Computed values

## Nb3Si2 (No. 127), biaxial ε_∥ = -1%, (110) plane
LDA results
calculated energy band gap: 0.00 eV

## SrB6 (No. 221)
LDA results
calculated energy band gap: 0.00 eV
expt.: band gap = 1.15 eV (cubic hexaboride, single crystal, ARPES)